Simulation summary

With AM05, we obtain for Zn₂HgMgTe₄ (I4̄2m) an E_f of -0.36 eV atom⁻¹.
With DFT (PBEsol), we obtain for Hg₃Cd₄S₆Se (R3m) a calculated Eg of 0.00 eV.
Calculations on delafossite CuScO₂ (R3̄m) (ε_[0001] = -2.4%, uniaxial) with rigid-ion Morse (force field) yield an atomic volume of 12.6 A^3/atom. Measurements on unstrained CuScO2 (R-3m) find a volume of 12.75 Å³/atom (diffraction).
Calculations on Hf₂LiN₃ (P3̄m1) with r2SCAN meta-GGA yield a CBM effective mass of 0.64 m₀.
Calculations on Nb2PtPd (P4/mmm) with DFT (PBEsol) yield a B0 of 235 GPa.
With SevenNet-0 (machine-learned potential), we obtain for ZrGeO₄ (Cmmm) (remark: without LO-TO splitting) a highest-frequency Γ mode without LO–TO splitting of 750 cm⁻¹. In the lab, ZrGeO4 (I41/a) shows a highest zone-centre phonon of 802 cm⁻¹ (powder, Raman spectroscopy).
Calculations on ZnCdTe₂ (R3m) with r2SCAN meta-GGA yield an atomic volume of 31.8 A^3/atom.
Calculations on Al₅CoLa (P4/mmm) (at 6 gigapascals) with r2SCAN meta-GGA (remark: without LO-TO splitting) yield a highest-frequency Γ mode without LO–TO splitting of 405 cm⁻¹.